crystal  symmetry  case  lab value  functional  remark  result
Zr₆CoAs₂  P31m, #157  neutral Zr interstitial, supercell of 27 atoms  -  r²SCAN+rVV10  -  density of states within about 0.4 eV of the Fermi level 0.779 states/eV per atom
Ba₆Cu₃Al₂Ga₁₉  P2, #3  distant pair  -  HSE12s  doubtful  density of states within about 0.4 eV of the Fermi level 0.300 states/eV per atom
Pd₂Ge  I4/mmm, #139  Ga-for-Ge substitution, 1 in every 8 substituted  -  vdW-DF2  -  density of states within about 0.4 eV of the Fermi level 0.440 states/eV per atom
Ir3S2Te4  C2/m  -  -  HSE06  -  density of states within about 0.4 eV of the Fermi level 0.148 states/eV per atom
MoAl₁₂  Im3̄, #204  neutral antisite Al on the Mo sublattice, supercell of 52 atoms  -  AM05  -  density of states within about 0.4 eV of the Fermi level 0.320 states/eV per atom
YMn6Ge6  P6/mmm  -  ordered moment = 1.98 μB (for Mn, 2 K, neutron diffraction)  HSE06  doubtful: it relaxed to a cell whose proportions differ from the given one's by over 8%  density of states within about 0.4 eV of the Fermi level 0.327 states/eV per atom; spin polarisation near the Fermi level -4.52 %; largest spin moment on one atom 4.102 μB
TiNb3C2N2  R3m  Se substituting for C (next to 3 Nb and 3 Ti), 1 in 8  -  HSE12s  -  density of states within about 0.4 eV of the Fermi level 0.301 states/eV per atom
Hf₄InSn  P4/mcc, #124  Nb-for-Hf substitution, 1 in every 16 substituted  -  r²SCAN+rVV10  -  density of states within about 0.4 eV of the Fermi level 0.597 states/eV per atom
Pd7AuIn4  Cm  far pair  -  r2SCAN  -  density of states within about 0.4 eV of the Fermi level 0.325 states/eV per atom
Gd4Sb3  I-43d  P substituting for Sb, 1 in 12  -  HISS  -  density of states within about 0.4 eV of the Fermi level 0.256 states/eV per atom; spin polarisation near the Fermi level 69.05 %; net spin moment of the cell 124 μB; largest spin moment on one atom 7.478 μB
layered LiMoO₂  R3̄m, #166  neutral Li vacancy, supercell of 28 atoms  -  optB88-vdW  doubtful: a reported test of magnetic order or of stability may not show what is said of it  density of states within about 0.4 eV of the Fermi level 0.345 states/eV per atom
Ti₅In₂  C2/m, #12  Tl-for-In substitution, 1 in every 8 substituted  -  r2SCAN  -  density of states within about 0.4 eV of the Fermi level 1.026 states/eV per atom